SiSn (P-3m1), -1% uniaxial strain along [11-20]
functional: r2SCAN
remark: doubtful
calculated minimum direct band gap: 0.475 eV

cubic Hf$_{4}$BP$_{3}$ (Pm$\bar{3}$m)
functional: LDA (VWN)
calculated E$_{g}$: 0.00 eV

rhombohedral CdHgZn$_{3}$Te$_{5}$ (R3m)
functional: MACE-MPA-0 (machine-learned potential)
Hill-averaged shear modulus G$_{H}$: 16.15 GPa
Hill-averaged Young's modulus: 42.71 GPa
elastic stiffness coefficient c$_{11}$: 65.06 GPa
elastic stiffness coefficient c$_{12}$: 29.00 GPa
elastic stiffness coefficient c$_{13}$: 24.38 GPa
elastic stiffness coefficient c$_{33}$: 75.52 GPa

ThRhAs (F-43m), on the lattice of ThRhSb
functional: PBEsol
polycrystalline longitudinal sound velocity: 3.526 km/s
transverse wave speed c$_{T}$ in a polycrystalline solid: 1.578 km/s
θ$_{D}$ from elastic constants: 182.7 K

rhombohedral Ba$_{3}$Sn$_{2}$GeF$_{18}$ (R32)
functional: PBEsol
calculated minimum direct band gap: 5.603 eV

CsRbCa2Sb2 (P4mm)
functional: r2SCAN
calculated E$_{g}$: 2.01 eV

rhombohedral La$_{2}$NiVO$_{6}$ (R$\bar{3}$), at p = 3 GPa
functional: r2SCAN
net magnetization: 0.10 Bohr magnetons per atom

trigonal Ba$_{3}$FeSn$_{2}$O$_{9}$ (P$\bar{3}$m1), at p = 5 GPa
functional: AM05
N(E) within ~0.4 eV of E$_{F}$: 0.178 states/eV per atom
near-E$_{F}$ spin polarization: -1.03 %
maximum spin magnetic moment on a single atom: 3.145 Bohr magnetons

orthorhombic SnGeCSi$_{5}$ (P222), uniaxially strained by +3% along [001]
functional: PET-MAD-S 1.6 (machine-learned potential)
E$_{strain}$: 5.254 meV per atom
axial stress under uniaxial loading (tensile positive): 3.104 GPa

orthorhombic RbTaH$_{6}$ (Pmmm), at p = 2.5 GPa
functional: r2SCAN+D3(BJ)-ATM
N(E) within ~0.2 eV of E$_{F}$: 0.233 states/eV per atom

Fe2P2O7 (C2/m), +0.5% uniaxial strain along [010]
functional: r2SCAN
volume per atom: 10.9 Å³/atom
measured: unstrained Fe2P2O7 (P21/c): volume = 10.37 Å³/atom (296 K, diffraction)

orthorhombic Fe$_{5}$Co$_{6}$Ga (Cmmm)
functional: r2SCAN
volume per atom: 11.5 Å³/atom

monoclinic Ge$_{2}$S$_{2}$SeTe (Pm), (100) biaxial strain, ε = +1%
functional: r2SCAN+D3(BJ)
volume per atom: 23.2 Å³/atom

rhombohedral BaSrLa$_{2}$N$_{2}$O$_{2}$ (R3m), 10% unlike-species pairs, R3m ordering
functional: HSE06
E$_{form}$: -1.99 eV atom⁻¹

tetragonal FeSi$_{5}$ (I4/mcm)
functional: PBEsol
N(E) within ~0.4 eV of E$_{F}$: 0.495 states/eV per atom
Hill-averaged shear modulus G$_{H}$: 52.47 GPa
Hill-averaged Young's modulus: 140.7 GPa
elastic stiffness coefficient c$_{11}$: 270.2 GPa
elastic stiffness coefficient c$_{12}$: 80.29 GPa
elastic stiffness coefficient c$_{13}$: 72.28 GPa

tetragonal CoPtNi$_{2}$Si$_{4}$ (I4mm), (001) biaxial strain, ε = -2.4%
functional: r2SCAN
volume per atom: 11.7 Å³/atom

monoclinic Ba$_{2}$ZrPbO$_{6}$ (C2/m)
functional: SevenNet-0 (machine-learned potential)
Hill-averaged shear modulus G$_{H}$: 53.30 GPa
Hill-averaged Young's modulus: 139.8 GPa
highest Γ-point phonon frequency of the simulation cell: 687.5 cm^-1
ν$_{H}$: 0.312
polycrystalline longitudinal sound velocity: 5.272 km/s
transverse wave speed c$_{T}$ in a polycrystalline solid: 2.758 km/s

hexagonal W$_{2}$MoSe$_{6}$ (P$\bar{6}$m2), at p = 1 GPa
functional: rev-vdW-DF2
harmonic mean of the directional hole effective masses: 0.958 m₀

orthorhombic Fe$_{5}$Si (Cmmm)
functional: PBEsol
volume per atom: 10.6 Å³/atom

Sn2BiSbSe2S3 (Cm)
functional: LDA
volume per atom: 25.7 Å³/atom

Ca4Zn2N2BiSb (P4/mmm), +3% shear strain between [001] and [110]
functional: MACE-MPA-0 (machine-learned potential)
E$_{strain}$: 2.568 meV per atom
σ$_{shear}$: 1.308 GPa

MoCu3 (Fm-3m), on the lattice of TiCu3
functional: vdW-DF2
N(E) within ~0.2 eV of E$_{F}$: 0.812 states/eV per atom
average v$_{F}$: 2.522 10⁵ m/s

tetragonal Cs$_{2}$NaNbOF$_{5}$ (I4mm), uniaxially strained by -1% along [110]
functional: SevenNet-0 (machine-learned potential)
volume per atom: 18.1 Å³/atom

trigonal Rh$_{2}$Au (P$\bar{3}$m1)
functional: r2SCAN
remark: doubtful
elastic stiffness coefficient c$_{13}$: 146.1 GPa